First-principles data

Q: What does HISS give for CH₄N₂S in P2₁/c, monoclinic?
A: The theoretical bandgap energy is 6.09 eV.

Q: What does BEEF-vdW give for LuLi4 in I4/m?
A: The atomic volume is 21.1 A^3/atom.

Task: estimate the GGA-PBEsol result for the Ti-Nb compound Ti₄Nb₅ in P3̄m1, trigonal.
Answer: density of states N(E) averaged over approximately E_F ± 0.2 eV 1.878 states/eV per atom

Q: What does MEAM (force field) give for the W-Ni compound WNi₈ in I4/mmm, tetragonal (remark: without LO-TO splitting)?
A: The highest Γ-point phonon frequency is 299 cm-1.

Task: estimate the SOGGA result for Na₂TaBiSe₆ (sodium tantalum bismuth selenide) in R3̄, rhombohedral.
Answer: density of states N(E) averaged over approximately E_F ± 0.2 eV 0.617 states/eV per atom

Q: What does r²SCAN give for Na2CuSnCl6 in R3?
A: The density of states N(E) averaged over approximately E_F ± 0.2 eV is 0.205 states/eV per atom.

Task: estimate the r²SCAN0 result for SrGeS₂O₈ in R3̄m, rhombohedral.
Answer: theoretical bandgap energy 6.16 eV

Q: What does HSE06+D3 give for tellurite (TeO₂)?
A: The atomic volume is 15.7 A^3/atom.
Measurements on it find a volume of 15.36 Å³/atom (diffraction).

Task: estimate the GGA-PBEsol result for the Ru-Co-Pt-Ni compound Ru₄Co₂PtNi in Amm2, orthorhombic.
Answer: ΔE_f 0.11 eV atom⁻¹

Q: What does SCAN give for B2 ScCu?
A: The atomic volume is 16.8 A^3/atom.
In the lab, it shows a volume of 17.26 Å³/atom (diffraction).

Task: estimate the PBE0-1/3 result for NiB₂O₄ in C2/c, monoclinic (parallel (FM) spin order).
Answer: largest atomic spin magnetic moment 1.767 Bohr magnetons

Q: What does LDA give for the Cr-Mn-Co compound CrMn₂Co in Fm3̄m, cubic ((110)-plane biaxial strain: +1.6%) (remark: doubtful)?
A: The net magnetization is 1.17 μB/atom.